Simulation summary

## intermetallic TiNbAl (P6_3/mmc)
DFT (PBEsol) results
volume: 16.3 Å³ per atom

## KCaBr3 (potassium calcium bromide) (R-3), (0001)-oriented surface, 14.3 Å thick film
TM results
calculated smallest direct gap: 4.594 eV

## CdZn6O7 (cadmium zinc oxide) (C2), neutral oxygen vacancy defect (Vac_{O}) (site 3 of 4), 28-atom supercell, elemental reference states
SevenNet-0+D3(BJ) (machine-learned potential) results
formation energy: 4.52 eV

## Cr3Si-type Nb3Rh, gold-on-rhodium substitution (Au_{Rh}), doped with 6.25% gold
v2-sregTM results
density of states within about 0.4 eV of the Fermi level: 0.915 states/eV per atom

## Mn2HfWO8 (manganese hafnium tungsten oxide) (Cmmm), (010)-oriented surface, 7.0 Å thick film
HSEsol results
remark: not the ground state
calculated band gap: 2.96 eV

## InAlS2 (indium aluminum sulfide) (C2), (100)-oriented surface, 10.0 Å thick film
optB88-vdW results
ionization potential: 4.85 eV

## AgCd2AlS4 (silver cadmium aluminum sulfide) (I-42m), (100)-oriented surface, 8.6 Å thick film
HSE03 results
calculated band gap: 2.12 eV

## VTaC2 (P3)
HSE06 hybrid DFT results
density of states within about 0.4 eV of the Fermi level: 0.344 states/eV per atom

## BaTiF5 (C2/c), neutral H interstitial, 42-atom cell
HSE06 hybrid DFT results
calculated widest gap near the Fermi level: 2.256 eV
calculated gap between filled and empty levels: 1.349 eV
net spin moment of the cell: 5 μB
largest spin moment on one atom: 0.910 μB

## 3R-CuGaO2, zirconium-on-copper substitution (Zr_{Cu}), doped with 25% zirconium
M06 results
remark: doubtful: the moment doesn't fit the electron count, so bands are partly filled on this k-mesh
calculated widest gap near the Fermi level: 1.285 eV
calculated gap between filled and empty levels: 0.000 eV
net spin moment of the cell: 1.148 μB
largest spin moment on one atom: 0.417 μB
observed: undoped CuGaO2 (R-3m): band gap = 2.55 eV (powder, optical absorption)

## H6CdI2C2N2O2 (P-1), neutral iodine vacancy defect (Vac_{I}), 30-atom supercell, elemental reference states
r2SCAN+rVV10 results
remark: doubtful: it includes the strain energy of another functional's geometry
formation energy: 3.17 eV

## YInSe2 (yttrium indium selenide) (R3m)
HISS results
calculated band gap: 1.35 eV

## AgCuHgSiS4 (I-4), selenium-on-sulfur substitution (Se_{S}), substituted fraction x = 1/16
PET-OMat-S+D3(BJ) (machine-learned potential) results
substitution energy: 0.45 eV

## intermetallic WMoIrAg (Pmm2), (010)-oriented surface, 15.7 Å thick film
r2SCAN meta-GGA results
work function: 4.93 eV

## In3Se2S2 (R3m), neutral sulfur vacancy defect (Vac_{S}) (site 1 of 2), 28-atom host supercell
vdW-DF2 results
density of states within about 0.4 eV of the Fermi level: 0.229 states/eV per atom

## InMoO4F (C2/m), phosphorus-on-oxygen substitution (P_{O}) (site 3 of 3), substituted fraction x = 1/16
HSE06 hybrid DFT results
lattice constant a: 9.251 Å
lattice constant b: 7.142 Å
lattice constant c: 9.000 Å
mean distance from the doped site to its nearest neighbour: 2.344 Å
change in volume per atom: 2.727 %

## zircon-type HoVO4, (110)-oriented surface, 5.0 Å thick film
DFT (PBEsol) results
surface energy: 0.63 J/m²

## Pb4SSe2Te (C2/m)
DFT (PBEsol) results
remark: without LO-TO splitting
highest zone-center phonon frequency: 174 cm⁻¹

## intermetallic Li4Ba3Bi4 (C2/m), antimony-on-bismuth substitution (Sb_{Bi}) (6-fold site), substituted fraction x = 1/12
r2SCAN meta-GGA results
substitution energy: -0.32 eV

## MgV2O4 (I41/amd), In substituting for Mg, 1 in 4
r2SCAN meta-GGA results
remark: not the ground state
density of states within about 0.4 eV of the Fermi level: 0.360 states/eV per atom
spin polarisation near the Fermi level: 99.85 %
net spin moment of the cell: 17 μB
largest spin moment on one atom: 1.787 μB

## Fe2Co3Ga (P-3m1), (10-10) surface, 3.4 Å film
DFT (PBEsol) results
work function: 4.45 eV

## CuC4N6 (P4_2/mnm)
HSEsol results
net magnetic moment: 0.09 μB per atom

## GaAl4PSb4 (Cm), neutral aluminum vacancy defect (Vac_{Al}) (next to 4 Sb), 30-atom supercell, elemental reference states
HSE06 hybrid DFT results
remark: doubtful: it includes the strain energy of another functional's geometry
formation energy: 3.37 eV

## Pb2CdSe2Te (Immm), (010)-oriented surface, 6.1 Å thick film
HSE06 hybrid DFT results
remark: doubtful: this k-mesh is coarse for a metal
electron affinity: 3.59 eV